Relaxed structures from a DFT study of interstitial Al in HfO2 (Pca21)

They can include metastable forms and reference structures, such as a clean host or a free molecule. Learned potentials proposed many of the starting structures, and made any amorphous part.

A periodic cell (AlHf32O64, charge -3, atomic moments summing to 1.5 μB), relaxed in r2SCAN with forces of up to 0.31 eV/Å left:
97
Lattice="10.4923 0 0 5.2462 -10.0601 0 5.2462 0 -10.1175" pbc="T T T"
Al 13.843 -8.535 -10.111
Hf 10.58 -3.795 -10.103
Hf 15.896 -3.796 -10.091
Hf 7.968 -1.111 -10.087
Hf 10.802 -8.923 -10.034
Hf 16.558 -8.689 -9.877
Hf 18.494 -6.422 -9.898
O 14.618 -9.854 -8.95
O 19.82 -9.908 -8.858
O 14.482 -4.838 -8.879
O 11.885 -5.202 -8.823
O 17.156 -5.202 -8.809
O 9.288 -4.831 -8.814
O 11.916 -0.345 -8.757
O 6.504 -0.491 -8.739
O 13.81 -7.316 -8.568
O 11.168 -2.894 -8.261
O 8.576 -2.17 -8.295
O 13.82 -2.212 -8.313
O 11.153 -7.921 -8.246
O 5.916 -2.969 -8.21
O 8.574 -7.072 -7.992
Hf 12.856 -9.013 -7.664
O 16.339 -8.112 -7.742
Hf 18.242 -8.881 -7.567
Hf 15.596 -6.249 -7.62
Hf 7.717 -3.87 -7.573
Hf 12.935 -3.834 -7.554
Hf 5.022 -1.249 -7.557
Hf 10.351 -1.15 -7.61
Hf 10.343 -6.168 -7.531
O 14.343 -9.892 -6.403
O 14.337 -4.87 -6.358
O 9.14 -9.929 -6.319
O 6.489 -5.285 -6.299
O 11.718 -5.209 -6.279
O 9.117 -4.802 -6.282
O 11.757 -0.262 -6.297
O 6.484 -0.244 -6.318
O 12.423 -7.884 -5.856
O 15.011 -7.161 -5.767
O 9.803 -2.174 -5.763
O 9.836 -7.172 -5.729
O 7.174 -2.896 -5.74
O 12.427 -2.885 -5.747
O 4.522 -2.236 -5.726
O 7.27 -7.972 -5.538
Hf 15.915 -8.865 -5.185
Hf 10.684 -8.898 -5.121
Hf 13.291 -6.223 -5.054
Hf 8.057 -1.176 -5.101
Hf 8.093 -6.196 -5.022
Hf 5.431 -3.912 -5.043
Hf 10.666 -3.851 -5.001
Hf 13.289 -1.194 -5.043
O 14.531 -9.868 -3.895
O 9.265 -9.864 -3.826
O 6.686 -5.197 -3.757
O 9.333 -4.865 -3.761
O 14.545 -4.845 -3.787
O 6.638 -0.212 -3.841
O 11.857 -0.216 -3.833
O 11.947 -5.219 -3.749
O 11.196 -7.892 -3.414
O 5.893 -7.881 -3.273
O 13.86 -7.221 -3.32
O 8.563 -2.15 -3.273
O 8.621 -7.179 -3.239
O 5.918 -2.819 -3.241
O 11.185 -2.835 -3.236
O 3.295 -2.154 -3.205
Hf 7.634 -8.853 -2.733
Hf 12.942 -8.908 -2.616
Hf 10.41 -6.285 -2.475
Hf 5.015 -6.226 -2.456
Hf 12.93 -3.861 -2.453
Hf 7.662 -3.781 -2.52
Hf 5.053 -1.12 -2.501
Hf 10.306 -1.127 -2.548
O 14.341 -9.83 -1.361
O 8.912 -9.787 -1.338
O 3.812 -4.834 -1.252
O 9.058 -4.771 -1.29
O 1.188 -0.15 -1.306
O 6.464 -0.156 -1.318
O 12.337 -7.587 -1.206
O 6.401 -5.127 -1.249
O 11.593 -5.094 -1.246
O 7.227 -7.686 -0.911
O 9.723 -7.264 -0.713
O 1.881 -2.811 -0.69
O 7.122 -2.813 -0.712
O 4.502 -2.107 -0.715
O 9.777 -2.133 -0.736
O 4.578 -7.228 -0.63
Hf 7.979 -5.929 -0.046
Hf 8.04 -1.044 -0.018

A periodic cell (AlHf64O128, charge -3), relaxed in r2SCAN:
193
Lattice="0 10.0601 10.1175 0 10.0601 -10.1175 -10.4923 10.0601 0" pbc="T T T"
O -6.486 15.433 -9.064
O -1.25 10.265 -8.845
O -3.809 14.765 -8.754
O -9.19 19.938 -8.796
O -1.89 12.897 -8.297
O -7.346 18.21 -7.794
Hf -2.823 11.247 -7.579
Hf -5.41 13.961 -7.595
Hf -8.12 16.35 -7.615
Hf -0.229 8.909 -7.52
O -6.654 15.316 -6.425
O -1.442 10.257 -6.304
O -3.995 14.877 -6.285
O -9.293 19.953 -6.296
O -3.319 12.258 -5.797
O -0.695 12.915 -5.757
O -5.939 12.961 -5.774
O -8.579 22.295 -5.754
O -0.708 7.937 -5.707
O -8.555 17.212 -5.629
O -3.21 17.221 -5.575
O -5.874 18.054 -5.584
Hf -7.68 13.961 -5.087
Hf -10.329 16.285 -5.065
Hf -5.024 16.298 -5.096
Hf -7.678 18.943 -5.087
Hf -2.493 8.893 -5.024
Hf -5.065 11.236 -5.017
Hf -2.458 13.914 -5.034
Hf -10.338 21.291 -5.009
O -3.742 10.015 -3.873
O -6.609 10.457 -3.92
O -6.458 15.323 -3.852
O -1.221 5.212 -3.811
O -1.177 10.23 -3.77
O -9.099 14.896 -3.798
O -3.839 14.913 -3.782
O -1.205 15.315 -3.764
O -9.069 19.921 -3.794
O -3.822 19.951 -3.786
O -6.456 20.313 -3.796
O -9.108 24.893 -3.833
O -1.887 7.862 -3.281
O -7.129 22.942 -3.294
O -4.552 12.282 -3.242
O -1.924 12.917 -3.231
O -7.206 12.994 -3.209
O -9.821 17.23 -3.185
O -4.558 17.25 -3.188
O -7.2 17.984 -3.188
O -1.897 17.987 -3.165
O -9.794 22.291 -3.216
Hf -2.82 6.185 -2.612
Hf -8.04 21.282 -2.567
Hf -0.157 3.864 -2.547
Hf -0.204 8.871 -2.506
Hf -7.978 11.205 -2.54
Hf -2.825 11.202 -2.493
Hf -5.44 13.943 -2.549
Hf -0.185 13.95 -2.495
Hf -8.052 16.272 -2.547
Hf -2.805 16.274 -2.528
Hf -5.428 18.947 -2.54
Hf -5.445 8.328 -2.006
O -7.07 25.05 -1.453
O -1.38 5.261 -1.272
O -4.078 9.91 -1.265
O -6.638 10.139 -1.27
O -1.407 10.231 -1.256
O -9.266 14.868 -1.264
O -4.072 14.908 -1.263
O -6.671 15.297 -1.283
O -9.287 19.9 -1.266
O -4.034 19.938 -1.275
O -6.664 20.328 -1.286
O -1.503 15.258 -1.241
O -9.453 25.089 -1.211
O -3.522 7.519 -1.141
O -8.613 22.257 -0.75
O -0.687 2.866 -0.727
O -8.554 12.191 -0.663
O -3.355 12.235 -0.696
O -5.967 12.905 -0.726
O -0.719 12.906 -0.691
O -8.584 17.249 -0.705
O -3.304 17.269 -0.7
O -0.594 17.948 -0.676
O -5.945 17.973 -0.709
O -3.304 22.287 -0.687
O -5.954 22.995 -0.678
O -0.743 7.868 -0.628
Hf -2.398 3.861 0.014
Hf -10.33 11.239 0.013
Hf -5.086 11.199 -0.029
Hf -7.692 13.91 -0.005
Hf -2.482 13.894 0.009
Hf -10.302 16.235 0.009
Hf -5.081 16.271 -0.014
Hf -7.706 18.956 -0.027
Hf -2.441 18.957 0.003
Hf -10.373 21.247 -0.017
Hf -5.071 21.312 -0.008
Hf -7.839 23.886 0.037
Hf -2.453 8.772 0.149
Hf -10.38 26.303 0.129
O -5.831 8.064 0.233
Hf -7.732 9.026 0.159
Hf -4.479 6.359 0.278
O -8.387 27.115 0.305
O -6.445 15.283 1.238
O -3.843 19.93 1.233
O -6.481 20.337 1.213
O -1.155 5.186 1.287
O -3.889 9.842 1.293
O -1.227 10.263 1.283
O -6.567 10.388 1.28
O -9.053 14.924 1.258
O -3.847 14.892 1.255
O -1.254 15.247 1.283
O -9.087 19.936 1.257
O -9.162 24.865 1.321
O -9.781 12.247 1.813
O -4.539 12.223 1.818
O -4.547 17.257 1.785
O -7.183 17.966 1.768
O -1.944 17.957 1.786
O -9.79 22.28 1.8
O -4.574 22.272 1.835
O -7.159 23.026 1.827
O -1.928 12.907 1.852
O -7.19 12.964 1.856
O -9.808 17.265 1.854
O -1.915 8.034 2.089
O -10 27.216 2.127
O -4.626 7.053 2.339
Hf -2.813 11.209 2.542
Hf -5.421 13.909 2.515
Hf -8.029 16.287 2.536
Hf -2.804 16.259 2.511
Hf -5.414 18.974 2.469
Hf -8.041 21.317 2.52
Hf -0.156 3.851 2.561
Hf -2.737 6.246 2.578
Hf -5.462 8.881 2.556
Hf -0.133 8.921 2.582
Hf -8.06 11.257 2.568
Hf -0.177 13.897 2.564
O -6.623 20.332 3.709
O -1.355 5.217 3.825
O -4.013 9.86 3.811
O -6.615 10.323 3.815
O -1.372 10.301 3.824
O -9.258 14.909 3.774
O -4.028 14.898 3.775
O -6.659 15.27 3.758
O -1.422 15.278 3.794
O -4.055 19.932 3.763
O -9.235 19.975 3.802
O -9.274 24.971 3.807
O -5.962 17.945 4.191
O -5.926 12.923 4.33
O -3.31 17.273 4.262
O -8.571 22.326 4.325
O -0.629 7.946 4.441
O -3.319 12.222 4.362
O -0.687 12.934 4.391
O -8.546 17.256 4.382
Hf -7.669 13.895 5.044
Hf -10.313 16.252 5.048
Hf -5.065 16.313 4.978
Hf -7.613 19.035 5.023
Hf -2.414 8.909 5.089
Hf -5.072 11.234 5.074
Hf -2.456 13.915 5.061
Hf -10.296 21.305 5.092
O -1.205 10.275 6.346
O -3.844 14.868 6.321
O -6.405 15.256 6.252
O -9.093 19.901 6.342
O -4.459 17.292 6.645
O -6.967 17.968 6.638
O -4.549 12.251 6.923
O -1.914 12.925 6.888
O -9.729 17.28 6.888
O -9.771 22.276 6.899
Hf -7.937 16.36 7.247
Hf -0.143 8.901 7.593
Hf -2.798 11.247 7.607
Hf -5.43 13.945 7.658
O -1.394 10.247 8.861
O -3.925 14.904 8.914
O -9.266 19.911 8.894
Al -6.842 16.554 9.622

A periodic cell (AlHf64O128, charge -3), relaxed in r2SCAN with forces of up to 0.10 eV/Å left:
193
Lattice="0 10.0601 10.1175 0 10.0601 -10.1175 -10.4923 10.0601 0" pbc="T T T"
O -1.241 10.268 -8.868
O -3.823 14.899 -8.871
O -6.456 15.281 -8.874
O -9.254 19.634 -8.728
O -1.924 12.931 -8.306
O -7.163 17.955 -8.294
Hf -0.24 8.831 -7.551
Hf -2.782 11.223 -7.62
Hf -5.415 13.925 -7.614
Hf -8.047 16.277 -7.585
O -1.429 10.23 -6.331
O -4.041 14.876 -6.325
O -6.644 15.28 -6.34
O -9.303 19.918 -6.282
O -5.962 12.892 -5.862
O -3.322 12.215 -5.831
O -0.707 12.905 -5.811
O -3.295 17.212 -5.765
O -8.563 17.26 -5.757
O -5.935 17.932 -5.774
O -8.576 22.307 -5.803
O -0.72 7.866 -5.719
Hf -5.078 11.219 -5.134
Hf -7.656 13.918 -5.069
Hf -2.454 13.895 -5.066
Hf -7.672 18.962 -5.08
Hf -10.305 21.316 -5.05
Hf -2.458 8.873 -5.048
Hf -10.299 16.246 -5.035
Hf -5.059 16.26 -5.044
O -6.438 20.332 -3.856
O -1.18 5.218 -3.754
O -3.862 9.846 -3.826
O -6.461 10.236 -3.834
O -1.197 10.221 -3.829
O -9.041 14.901 -3.78
O -3.798 14.874 -3.768
O -6.407 15.235 -3.8
O -1.208 15.247 -3.804
O -9.059 19.939 -3.791
O -3.837 19.917 -3.792
O -9.074 24.973 -3.791
O -4.545 12.232 -3.438
O -7.123 12.891 -3.326
O -1.865 12.861 -3.346
O -4.543 17.27 -3.262
O -7.154 17.966 -3.263
O -1.927 7.896 -3.225
O -9.778 17.278 -3.243
O -1.929 17.921 -3.238
O -9.787 22.293 -3.234
O -7.186 23.007 -3.223
Hf -8.084 11.227 -2.725
Hf -2.822 11.218 -2.604
Hf -8.027 16.296 -2.561
Hf -5.399 18.973 -2.572
Hf -0.164 3.823 -2.489
Hf -2.809 6.213 -2.515
Hf -5.423 8.913 -2.47
Hf -0.165 8.908 -2.545
Hf -5.335 13.822 -2.488
Hf -0.237 13.907 -2.468
Hf -2.797 16.228 -2.471
Hf -8.037 21.31 -2.542
O -3.98 9.931 -1.251
O -6.852 10.272 -1.334
O -1.403 10.283 -1.297
O -9.315 14.992 -1.267
O -6.657 15.313 -1.314
O -1.384 15.312 -1.279
O -9.281 19.929 -1.275
O -4.06 19.955 -1.28
O -6.662 20.324 -1.299
O -9.284 24.933 -1.259
O -1.432 5.22 -1.247
O -3.453 12.488 -1.175
O -4.126 14.993 -1.248
O -8.541 12.424 -0.928
O -6.065 12.779 -0.762
O -0.653 2.849 -0.679
O -3.337 7.223 -0.713
O -5.977 7.92 -0.713
O -0.701 7.905 -0.743
O -0.757 12.894 -0.664
O -8.56 17.27 -0.714
O -3.335 17.309 -0.721
O -5.948 17.978 -0.731
O -0.709 17.95 -0.69
O -8.581 22.288 -0.713
O -3.326 22.298 -0.725
O -5.953 22.993 -0.728
O -8.621 27.307 -0.72
Hf -2.433 3.837 0
Hf -5.082 6.228 -0.003
Hf -7.794 8.886 0.033
Hf -2.443 8.924 -0.014
Al -7.218 11.539 -0.007
Hf -7.729 14.173 -0.047
Hf -10.356 16.312 0.013
Hf -5.049 16.321 0.022
Hf -7.69 18.964 -0.021
Hf -2.446 18.983 -0.015
Hf -10.331 21.295 -0.003
Hf -5.076 21.308 -0.019
Hf -7.703 23.989 -0.018
Hf -10.375 26.276 0.01
Hf -10.181 11.206 0.086
Hf -4.535 11.513 0.315
Hf -2.611 13.681 0.277
O -6.386 10.256 1.155
O -6.478 15.291 1.229
O -9.052 19.938 1.247
O -3.849 19.941 1.238
O -6.454 20.319 1.235
O -1.197 5.213 1.265
O -3.795 9.743 1.32
O -1.152 10.194 1.256
O -9.084 14.912 1.28
O -3.811 15.041 1.327
O -1.207 15.27 1.308
O -9.066 24.941 1.262
O -7.139 12.777 1.527
O -4.553 7.169 1.83
O -1.886 7.84 1.787
O -9.765 17.261 1.802
O -4.529 17.302 1.837
O -7.162 17.951 1.798
O -1.941 17.953 1.809
O -9.817 22.282 1.839
O -4.539 22.296 1.785
O -7.17 22.979 1.784
O -9.809 12.205 1.862
O -9.845 27.211 1.9
O -1.933 13.043 2.159
Hf -5.295 13.83 2.44
Hf -0.18 3.857 2.542
Hf -2.797 6.199 2.529
Hf -5.379 8.915 2.502
Hf -0.154 8.867 2.534
Hf -8.135 11.107 2.474
O -4.718 11.871 2.467
Hf -5.419 18.955 2.507
Hf -8.041 21.299 2.516
Hf -2.753 11.23 2.568
Hf -0.137 13.953 2.571
Hf -8.017 16.271 2.553
Hf -2.752 16.265 2.568
O -6.655 10.21 3.726
O -1.412 5.196 3.785
O -3.962 9.756 3.834
O -1.339 10.212 3.792
O -3.989 14.841 3.804
O -9.282 14.904 3.79
O -6.639 15.277 3.761
O -1.358 15.314 3.845
O -9.246 19.907 3.757
O -4.026 19.906 3.758
O -6.657 20.29 3.76
O -9.236 24.954 3.819
O -0.697 7.855 4.336
O -8.568 17.246 4.342
O -5.947 17.927 4.323
O -8.549 22.262 4.35
O -5.964 12.966 4.401
O -0.631 12.96 4.435
O -3.33 17.24 4.376
O -3.211 12.154 4.546
Hf -5.039 11.259 4.943
Hf -5.071 16.228 5.044
Hf -7.674 18.916 5.04
Hf -10.333 21.267 5.013
Hf -2.447 8.864 5.068
Hf -7.685 13.915 5.051
Hf -2.408 13.909 5.085
Hf -10.325 16.237 5.085
O -1.219 10.247 6.307
O -3.818 14.92 6.324
O -6.448 15.289 6.313
O -9.111 19.894 6.258
O -9.816 22.281 6.82
O -4.568 12.23 6.877
O -1.921 12.952 6.948
O -9.8 17.263 6.87
O -4.564 17.284 6.893
O -7.171 17.955 6.87
Hf -0.214 8.882 7.604
Hf -2.814 11.234 7.561
Hf -5.417 13.915 7.576
Hf -8.061 16.273 7.596
O -1.465 10.218 8.809
O -4.053 14.918 8.848
O -6.667 15.298 8.843
O -9.338 19.954 8.813

A periodic cell (AlHf64O128, charge -2, atomic moments summing to 0.7 μB), relaxed in r2SCAN with forces of up to 0.14 eV/Å left:
193
Lattice="0 10.0601 10.1175 0 10.0601 -10.1175 -10.4923 10.0601 0" pbc="T T T"
O -1.244 10.255 -8.875
O -3.828 14.901 -8.872
O -6.46 15.287 -8.872
O -9.256 19.632 -8.731
O -1.93 12.928 -8.314
O -7.166 17.965 -8.294
Hf -0.247 8.822 -7.556
Hf -2.785 11.217 -7.628
Hf -5.416 13.926 -7.616
Hf -8.046 16.277 -7.586
O -1.435 10.224 -6.339
O -4.046 14.887 -6.324
O -6.649 15.279 -6.335
O -9.309 19.917 -6.282
O -5.964 12.888 -5.866
O -3.325 12.213 -5.846
O -0.71 12.904 -5.826
O -3.311 17.242 -5.783
O -8.563 17.262 -5.763
O -5.938 17.941 -5.776
O -8.585 22.306 -5.798
O -0.714 7.86 -5.721
Hf -5.079 11.21 -5.151
Hf -2.458 8.856 -5.066
Hf -7.648 13.916 -5.055
Hf -2.455 13.892 -5.081
Hf -7.678 18.961 -5.082
Hf -10.312 21.315 -5.057
Hf -10.299 16.244 -5.037
Hf -5.065 16.263 -5.047
O -1.178 5.216 -3.761
O -3.861 9.835 -3.842
O -6.464 10.235 -3.838
O -1.195 10.214 -3.842
O -9.035 14.895 -3.778
O -3.793 14.868 -3.771
O -6.395 15.234 -3.794
O -1.21 15.258 -3.808
O -9.061 19.936 -3.792
O -3.836 19.925 -3.796
O -6.444 20.322 -3.833
O -9.085 24.972 -3.786
O -4.54 12.219 -3.463
O -1.835 12.853 -3.385
O -7.1 12.89 -3.293
O -4.536 17.27 -3.266
O -1.929 17.932 -3.251
O -7.151 17.959 -3.267
O -1.925 7.891 -3.233
O -9.774 17.27 -3.245
O -9.774 22.294 -3.247
O -7.176 22.997 -3.231
Hf -8.078 11.225 -2.718
Hf -2.793 11.207 -2.657
Hf -0.16 8.902 -2.556
Hf -8.022 16.289 -2.56
Hf -5.401 18.961 -2.559
Hf -0.165 3.826 -2.495
Hf -2.8 6.213 -2.51
Hf -5.427 8.914 -2.484
Hf -5.298 13.811 -2.49
Hf -0.215 13.915 -2.498
Hf -2.792 16.235 -2.481
Hf -8.037 21.301 -2.538
O -1.43 5.219 -1.251
O -3.956 9.943 -1.272
O -6.818 10.311 -1.322
O -1.389 10.286 -1.313
O -3.442 12.548 -1.283
O -9.32 14.989 -1.269
O -4.122 15.01 -1.263
O -6.657 15.302 -1.301
O -1.409 15.265 -1.278
O -9.272 19.92 -1.277
O -4.053 19.948 -1.283
O -6.657 20.319 -1.294
O -9.285 24.945 -1.262
O -8.498 12.432 -0.916
O -0.646 2.847 -0.688
O -3.336 7.234 -0.717
O -5.972 7.936 -0.719
O -0.7 7.907 -0.75
O -0.727 12.889 -0.69
O -8.558 17.263 -0.709
O -3.336 17.296 -0.713
O -0.715 17.935 -0.708
O -5.951 17.968 -0.734
O -8.572 22.287 -0.719
O -3.323 22.295 -0.726
O -5.95 22.993 -0.73
O -8.618 27.319 -0.718
O -5.993 12.82 -0.642
Hf -2.434 3.838 0
Hf -5.082 6.234 -0.003
Hf -7.786 8.904 0.035
Hf -2.424 8.928 -0.012
Al -7.187 11.559 0.035
Hf -7.757 14.182 -0.034
Hf -10.362 16.311 0.008
Hf -5.061 16.307 0.008
Hf -7.691 18.963 -0.018
Hf -2.447 18.972 -0.012
Hf -10.312 21.285 -0.004
Hf -5.079 21.303 -0.02
Hf -7.702 23.986 -0.015
Hf -10.367 26.282 0.008
Hf -10.179 11.206 0.09
Hf -4.466 11.476 0.172
Hf -2.511 13.695 0.184
O -6.367 10.283 1.173
O -9.046 19.939 1.247
O -3.852 19.926 1.234
O -6.447 20.312 1.237
O -1.208 5.217 1.261
O -3.804 9.763 1.314
O -1.14 10.191 1.254
O -9.105 14.926 1.283
O -3.878 14.907 1.308
O -6.498 15.303 1.251
O -1.232 15.268 1.287
O -9.07 24.938 1.261
O -7.195 12.813 1.576
O -4.554 7.178 1.82
O -1.887 7.847 1.785
O -9.774 17.269 1.801
O -4.538 17.257 1.828
O -7.165 17.948 1.799
O -1.951 17.928 1.812
O -9.801 22.284 1.835
O -4.54 22.293 1.78
O -7.163 22.979 1.779
O -9.824 12.2 1.865
O -9.849 27.202 1.889
O -1.9 13.027 2.081
O -4.631 12.104 2.212
Hf -0.19 3.857 2.536
Hf -2.802 6.202 2.523
Hf -5.389 8.915 2.502
Hf -0.154 8.875 2.538
Hf -8.145 11.108 2.487
Hf -2.75 11.247 2.522
Hf -5.435 13.909 2.542
Hf -2.79 16.221 2.534
Hf -5.417 18.941 2.499
Hf -8.036 21.302 2.515
Hf -0.135 13.949 2.565
Hf -8.049 16.29 2.556
O -6.65 10.231 3.738
O -4.028 19.897 3.747
O -1.421 5.203 3.783
O -4 9.831 3.813
O -1.363 10.227 3.783
O -9.298 14.907 3.797
O -4.04 14.869 3.808
O -6.674 15.255 3.773
O -1.384 15.302 3.826
O -9.252 19.917 3.761
O -6.657 20.28 3.754
O -9.24 24.955 3.821
O -0.704 7.87 4.336
O -8.576 17.252 4.344
O -5.956 17.92 4.315
O -5.978 12.943 4.373
O -0.648 12.954 4.417
O -3.331 17.233 4.355
O -8.543 22.264 4.357
O -3.263 12.192 4.484
Hf -5.048 11.25 5.008
Hf -7.68 18.925 5.038
Hf -10.333 21.274 5.012
Hf -2.453 8.879 5.057
Hf -7.717 13.905 5.075
Hf -2.42 13.909 5.082
Hf -10.338 16.25 5.08
Hf -5.07 16.254 5.07
O -1.219 10.254 6.302
O -3.817 14.922 6.328
O -6.455 15.286 6.315
O -9.113 19.893 6.259
O -9.805 22.287 6.822
O -4.56 12.234 6.881
O -1.919 12.943 6.929
O -9.798 17.265 6.868
O -4.559 17.288 6.888
O -7.164 17.959 6.869
Hf -0.209 8.887 7.597
Hf -2.799 11.231 7.577
Hf -5.416 13.925 7.585
Hf -8.063 16.282 7.603
O -1.454 10.211 8.813
O -6.668 15.301 8.844
O -9.321 19.963 8.811
O -4.053 14.924 8.85

A periodic cell (AlHf32O64, charge -2, atomic moments summing to 0.7 μB), relaxed in r2SCAN with forces of up to 0.24 eV/Å left:
97
Lattice="10.4923 0 0 5.2462 -10.0601 0 5.2462 0 -10.1175" pbc="T T T"
Hf 13.285 -6.21 -10.096
Hf 13.333 -1.755 -9.603
O 14.925 -5.144 -9.09
O 19.728 -10.004 -8.89
O 14.494 -9.874 -8.907
O 9.335 -4.825 -8.874
O 6.628 -0.249 -8.855
O 11.894 -0.219 -8.899
O 11.843 -5.255 -8.814
O 17.304 -5.163 -8.809
O 11.275 -2.639 -8.607
O 16.473 -7.95 -8.36
O 11.16 -7.968 -8.281
O 8.581 -7.252 -8.344
O 13.819 -7.209 -8.293
O 8.505 -2.176 -8.259
Al 14.684 -3.601 -8.132
Hf 18.215 -8.972 -7.667
Hf 12.935 -8.887 -7.628
Hf 10.29 -6.264 -7.611
Hf 15.7 -6.317 -7.598
Hf 10.275 -1.109 -7.621
Hf 7.742 -3.91 -7.514
Hf 5.089 -1.071 -7.463
O 5.746 -3.094 -7.362
O 13.655 -2 -7.392
Hf 12.351 -3.76 -7.315
O 14.331 -4.717 -6.557
O 14.379 -9.815 -6.395
O 11.734 -0.224 -6.366
O 9.175 -9.76 -6.342
O 6.505 -5.331 -6.303
O 9.073 -4.916 -6.346
O 6.555 -0.201 -6.328
O 11.678 -5.407 -6.237
O 12.438 -7.927 -5.779
O 17.633 -7.93 -5.845
O 9.769 -7.218 -5.753
O 15.033 -7.171 -5.778
O 9.828 -2.09 -5.775
O 7.361 -2.993 -5.533
O 4.698 -1.938 -5.367
O 12.427 -2.988 -5.315
Hf 15.922 -8.899 -5.092
Hf 8.01 -6.261 -5.059
Hf 13.283 -6.196 -5.095
Hf 5.472 -3.798 -5.142
Hf 8.065 -1.157 -5.076
Hf 13.32 -1.186 -5.075
Hf 10.69 -8.882 -5.045
Hf 10.584 -3.867 -5.02
O 14.483 -9.852 -3.892
O 14.494 -4.82 -3.921
O 9.235 -9.828 -3.802
O 6.597 -5.249 -3.821
O 11.861 -5.247 -3.803
O 9.219 -4.899 -3.83
O 6.649 -0.204 -3.828
O 11.871 -0.193 -3.835
O 5.931 -7.899 -3.277
O 11.184 -7.89 -3.281
O 8.529 -7.234 -3.258
O 13.79 -7.18 -3.266
O 8.562 -2.149 -3.31
O 5.883 -2.926 -3.212
O 3.227 -2.093 -3.139
O 11.061 -2.958 -2.998
Hf 5.044 -6.205 -2.581
Hf 10.296 -6.245 -2.56
Hf 12.918 -3.852 -2.622
Hf 7.648 -3.837 -2.621
Hf 5.05 -1.185 -2.58
Hf 10.233 -1.091 -2.563
Hf 7.681 -8.918 -2.529
Hf 12.933 -8.915 -2.499
O 14.472 -9.661 -1.407
O 9.013 -4.87 -1.356
O 6.343 -0.091 -1.394
O 9.034 -9.896 -1.286
O 6.451 -5.278 -1.292
O 11.718 -5.298 -1.313
O 3.817 -4.814 -1.344
O 1.215 -0.232 -1.273
O 7.102 -2.893 -0.867
O 9.592 -2.087 -0.904
O 9.74 -7.263 -0.794
O 7.145 -7.917 -0.685
O 12.408 -7.875 -0.72
O 4.56 -7.138 -0.699
O 1.875 -2.884 -0.664
O 4.498 -2.186 -0.739
Hf 10.546 -3.754 -0.409
Hf 10.672 -8.932 -0.076
Hf 5.412 -3.893 -0.114
Hf 5.359 -8.924 -0.042
Hf 13.277 -6.166 -0.028
Hf 2.773 -1.188 -0.041

A periodic cell (AlHf32O64, charge -2, net moment 1 μB), relaxed in HSE06 with forces of up to 0.15 eV/Å left:
97
Lattice="10.4923 0 0 5.2462 -10.0601 0 5.2462 0 -10.1175" pbc="T T T"
Al 13.789 -8.534 -10.097
Hf 10.568 -3.805 -10.1
Hf 15.908 -3.813 -10.081
Hf 7.966 -1.111 -10.081
Hf 10.801 -8.925 -10.029
Hf 16.507 -8.636 -9.925
Hf 18.479 -6.435 -9.923
O 14.619 -9.822 -8.953
O 19.8 -9.918 -8.867
O 14.475 -4.837 -8.855
O 11.867 -5.193 -8.818
O 17.132 -5.219 -8.804
O 9.27 -4.825 -8.812
O 11.919 -0.302 -8.809
O 6.496 -0.49 -8.741
O 13.79 -7.303 -8.552
O 11.171 -2.883 -8.267
O 8.574 -2.151 -8.284
O 13.817 -2.209 -8.317
O 11.139 -7.927 -8.24
O 5.912 -2.977 -8.199
O 8.565 -7.073 -8.019
O 16.344 -8.049 -7.865
Hf 12.854 -9.01 -7.653
Hf 18.244 -8.886 -7.603
Hf 15.582 -6.204 -7.592
Hf 7.717 -3.874 -7.571
Hf 5.025 -1.25 -7.552
Hf 10.353 -1.139 -7.622
Hf 10.332 -6.171 -7.527
Hf 12.923 -3.835 -7.544
O 14.345 -9.895 -6.402
O 9.126 -9.924 -6.329
O 6.479 -5.273 -6.293
O 11.714 -5.205 -6.276
O 14.337 -4.863 -6.339
O 9.11 -4.812 -6.273
O 6.484 -0.248 -6.312
O 11.752 -0.239 -6.324
O 12.418 -7.889 -5.856
O 15.01 -7.17 -5.797
O 9.809 -2.171 -5.767
O 9.827 -7.176 -5.734
O 7.177 -2.903 -5.731
O 12.426 -2.881 -5.745
O 4.525 -2.224 -5.719
O 7.253 -7.966 -5.586
Hf 15.911 -8.869 -5.171
Hf 10.674 -8.905 -5.126
Hf 13.284 -6.225 -5.053
Hf 8.06 -1.186 -5.101
Hf 8.089 -6.207 -5.016
Hf 5.428 -3.901 -5.028
Hf 10.657 -3.852 -4.997
Hf 13.288 -1.19 -5.044
O 14.531 -9.876 -3.885
O 9.265 -9.87 -3.822
O 6.683 -5.205 -3.754
O 14.539 -4.848 -3.778
O 6.636 -0.227 -3.822
O 11.854 -0.217 -3.843
O 11.941 -5.233 -3.74
O 9.333 -4.869 -3.747
O 11.201 -7.909 -3.43
O 5.911 -7.883 -3.289
O 13.88 -7.232 -3.339
O 8.576 -2.157 -3.267
O 8.641 -7.186 -3.225
O 5.928 -2.829 -3.218
O 11.202 -2.841 -3.233
O 3.317 -2.141 -3.191
Hf 7.646 -8.862 -2.731
Hf 12.958 -8.915 -2.642
Hf 10.318 -1.135 -2.551
Hf 10.448 -6.3 -2.469
Hf 5.029 -6.228 -2.46
Hf 12.941 -3.864 -2.452
Hf 7.687 -3.807 -2.527
Hf 5.066 -1.126 -2.491
O 14.326 -9.861 -1.34
O 8.936 -9.767 -1.323
O 12.285 -7.56 -1.27
O 9.071 -4.792 -1.273
O 1.201 -0.148 -1.312
O 6.527 -0.102 -1.263
O 6.404 -5.122 -1.246
O 11.61 -5.092 -1.24
O 3.82 -4.843 -1.243
O 7.222 -7.671 -0.919
O 4.561 -7.247 -0.655
O 1.891 -2.818 -0.68
O 7.144 -2.828 -0.701
O 4.522 -2.088 -0.703
O 9.786 -2.147 -0.732
O 9.736 -7.273 -0.627
Hf 7.966 -5.924 -0.031
Hf 8.065 -1.115 -0.024
